Simulation summary

Q: What does DFT (r2SCAN) give for Sc4PAsBi2 (Imma, #74) (C2/m-type order, 62% pairs of dissimilar atoms)?
A: The density of states within about 0.4 eV of the Fermi level is 0.197 states/eV per atom and the energy relative to the P2/m order with 46% unlike pairs is 43.95 meV/atom.

Q: What does DFT (LDA) give for Cu2PuSi2 (I4/mmm, #139)?
A: The density of states within about 0.4 eV of the Fermi level is 1.377 states/eV per atom and the largest spin moment on one atom is 4.734 μB.

Task: estimate the DFT-PBEsol result for NiCo8Pd2 (C2/m, #12).
Answer: density of states within about 0.4 eV of the Fermi level 1.046 states/eV per atom, spin polarisation near the Fermi level -64.84 % and largest spin moment on one atom 1.772 μB

Q: What does HSE12s give for Ru3WNb2Ti2 (P4/mmm, #123)?
A: The density of states within about 0.4 eV of the Fermi level is 0.522 states/eV per atom.

Q: What does DFT-PBEsol give for Ru6TiSi5 (Cmmm, #65)?
A: The density of states within about 0.4 eV of the Fermi level is 0.201 states/eV per atom, the shear modulus (Hill average) is 116.7 GPa, the Young's modulus (Hill average) is 306.2 GPa, the Poisson's ratio (Hill average) is 0.312, the longitudinal speed of sound in a polycrystal is 6.989 km/s and the transverse speed of sound in a polycrystal is 3.651 km/s.

Task: estimate the DFT-PBEsol result for Fe3PtPdNi7 (Pmm2).
Answer: density of states within about 0.4 eV of the Fermi level 0.904 states/eV per atom, spin polarisation near the Fermi level -57.89 % and largest spin moment on one atom 3.036 μB

Task: estimate the DFT (r2SCAN) result for Pt6Ta7 (R-3m, #166) (uniaxial strain ε = -1.5% along [11-20]).
Answer: density of states within about 0.4 eV of the Fermi level 0.647 states/eV per atom, energy relative to the unstrained cell 5.170 meV/atom and uniaxial stress, positive in tension -6.697 GPa

Task: estimate the DFT (LDA) result for Al7Ni3Pt2Co2 (P4/mmm, #123) (lattice fixed to that of Ir2Pt2Ni3Al7).
Answer: density of states within about 0.4 eV of the Fermi level 0.480 states/eV per atom

Q: What does DFT (r2SCAN) give for Ga2Al4N5As (P3m1)?
A: The density of states within about 0.4 eV of the Fermi level is 0.151 states/eV per atom.

Task: estimate the MS-PBEl result for PtSbS (P2_13, #198) (at 2 GPa).
Answer: density of states within about 0.4 eV of the Fermi level 0.408 states/eV per atom

Q: What does hybrid DFT (HSE06) give for PdMoWV (P4/nmm, #129)?
A: The density of states within about 0.4 eV of the Fermi level is 0.531 states/eV per atom.

Q: What does DFT-PBEsol give for NbWSi4C6 (P3m1, #156)?
A: The density of states within about 0.4 eV of the Fermi level is 0.331 states/eV per atom.

Q: What does DFT (r2SCAN) give for Pd4In3 (R-3)?
A: The density of states within about 0.4 eV of the Fermi level is 0.345 states/eV per atom.

Task: estimate the DFT (r2SCAN) result for AlAgSe2 (Amm2, #38).
Answer: density of states within about 0.4 eV of the Fermi level 0.132 states/eV per atom and energy relative to the I-42d order 154.7 meV/atom

Q: What does optPBE-vdW give for Co2V3 (C2/c, #15)?
A: The density of states within about 0.4 eV of the Fermi level is 1.329 states/eV per atom.

Task: estimate the rev-vdW-DF2 result for WF5 (C2/m, #12).
Answer: density of states within about 0.4 eV of the Fermi level 0.870 states/eV per atom

Task: estimate the rVV10 result for NbTaHf4Se6Te6 (P1, #1).
Answer: density of states within about 0.4 eV of the Fermi level 0.445 states/eV per atom

Task: estimate the r2SCAN+rVV10 result for Mo2TiS8 (C2/m, #12).
Answer: density of states within about 0.4 eV of the Fermi level 0.440 states/eV per atom

Task: estimate the optB88-vdW result for Cu6SnO8 (Fm-3m) (at 6 GPa).
Answer: density of states within about 0.4 eV of the Fermi level 0.427 states/eV per atom

Q: What does hybrid DFT (HSE06) give for ZnRu3Ta8 (P4/mmm, #123)?
A: The density of states within about 0.4 eV of the Fermi level is 0.566 states/eV per atom.

Q: What does DFT-PBEsol give for W5Mo5Nb2 (P2/c, #13) ((001) plane strained biaxially by +1%, remaining dimensions unchanged)?
A: The density of states within about 0.4 eV of the Fermi level is 0.503 states/eV per atom, the energy relative to the unstrained cell is 6.371 meV/atom and the mean in-plane stress, positive in tension is 6.320 GPa.

Task: estimate the HSE06+D3(BJ) result for InB7P6As2 (P3m1) (-0.8% biaxial strain in the (0001) plane).
Answer: density of states within about 0.4 eV of the Fermi level 0.068 states/eV per atom

Q: What does DFT-PBEsol give for AuCu2Ba4 (P1, #1) (P1 configuration)?
A: The density of states within about 0.4 eV of the Fermi level is 0.802 states/eV per atom and the energy relative to the C2/m order is -1.747 meV/atom.

As measured, PdFe (P4/mmm) has an ordered moment of 3.01 μB (for Fe, extrapolated from room temperature to 0 K, by neutron diffraction).
Q: What does WC give for L10 PdFe (P4/mmm) (remark: not the ground state)?
A: The density of states within about 0.4 eV of the Fermi level is 1.237 states/eV per atom and the largest spin moment on one atom is 2.849 μB.

Task: estimate the rVV10 result for TaNb3Fe8 (R3m) (spins ferromagnetic).
Answer: density of states within about 0.4 eV of the Fermi level 1.312 states/eV per atom, spin polarisation near the Fermi level -5.97 % and largest spin moment on one atom 1.393 μB

Task: estimate the optB86b-vdW+SOC result for Ta6Pt7 (R-3m).
Answer: density of states within about 0.4 eV of the Fermi level 0.780 states/eV per atom

Q: What does v2-sregTM give for Rh5Ru5Cr2 (Pmmm, #47)?
A: The density of states within about 0.4 eV of the Fermi level is 1.153 states/eV per atom.

Task: estimate the hybrid DFT (HSE06) result for CaCuAuSn2 (P2/c).
Answer: density of states within about 0.4 eV of the Fermi level 0.322 states/eV per atom

Q: What does DFT-PBEsol give for AlIn2N2Sb (P3m1, #156) (remark: doubtful)?
A: The density of states within about 0.4 eV of the Fermi level is 0.210 states/eV per atom.

Task: estimate the DFT-PBEsol result for SnCu8Ca4GeAs6 (I-42m, #121).
Answer: density of states within about 0.4 eV of the Fermi level 0.269 states/eV per atom

Task: estimate the DFT (r2SCAN) result for NbMoCo (Cm).
Answer: density of states within about 0.4 eV of the Fermi level 0.977 states/eV per atom

Task: estimate the BEEF-vdW result for Ir3Ce (R-3m, #166) (uniaxial strain ε = -0.8% along [11-20]).
Answer: density of states within about 0.4 eV of the Fermi level 1.896 states/eV per atom, energy relative to the unstrained cell 0.723 meV/atom and uniaxial stress, positive in tension -1.480 GPa